DFT results

## BiGeTe3 (space group R-3)
HSE06 results
theoretical E_g: 0.89 eV

## beryllium sulphate (space group I-4)
r2SCANh results
static dielectric constant ε_0: 4.2

## Dy2O2(CN2) (space group P-3m1)
HSE06 results
remark: 4f levels left out
theoretical direct gap E_g^dir: 5.18 eV

## neodymium cobalt sulfide (Nd2CoS) (space group R-3m)
r2SCAN results
ΔH_f: -0.95 eV/atom

## behoite (beryllium hydroxide), (001)-oriented surface
r2SCAN results
γ_surf: 0.75 J m⁻²

## skutterudite Sn3Ir2S3 (space group R-3)
r2SCAN results
density: 8.28 g/cm³
signed distance to the hull of all other phases (positive above): -48 meV atom⁻¹
cohesive energy per atom: 4.67 eV/atom
lab value: IrSn1.5S1.5 (alloy, skutterudite-type, ordered anions, R-3): density 8.42 g/cm³ (298 K, X-ray density)

## Au3Ta7O19 (space group P63/m)
r2SCAN+rVV10 results
ΔH_f: -2.60 eV/atom

## 1T-zirconium(IV) sulfide
full matrix elements in PBEsol, on HSE06's bands results
full-matrix-element electron mobility: 30 cm2/V·s

## cesium samarium manganese selenide (CsSmMnSe3) (space group Cmcm), (010)-oriented surface
r2SCAN+rVV10 results
remark: 4f levels left out
valence band maximum below the vacuum level: 3.09 eV

## Zn4O(AsO4)2 (space group P21/c)
r2SCANh results
theoretical E_g: 3.51 eV

## Ga2BiP (space group I-42d), (110) surface
r2SCAN results
γ_surf: 0.56 J m⁻²

## magnesium zinc nitride (Mg2ZnN2) (space group I4/mmm)
r2SCAN with the gap of HSE06, with independent particles results
largest principal refractive index at 1550 nm: 2.71

## chalcopyrite zinc germanium arsenide
r2SCAN results
net magnetic moment μ: 0.00 μB/atom

## GeSb3Se6 (space group R3)
r2SCAN, for the best-conducting or the mean polarisation results
remark: above a zero of ε1 at 0.40 eV that is too damped to count
ħω_p of the lowest plasmon (most conductive polarisation or polarisation average): 17.51 eV

## potassium scandium sulfide (KScS2) (space group R-3m)
r2SCAN+rVV10 results
atomic volume: 22.7 A^3/atom
lab value: volume 22.76 Å³/atom (292 K, diffraction)

## C15 TaBe2
r2SCAN+rVV10 results
density: 9.63 g/cm³
signed distance to the hull of all other phases (positive above): 33 meV atom⁻¹
cohesive energy per atom: 5.58 eV/atom
N(E_F): 0.41 per eV per atom
lab value: density 8.95 g/cm³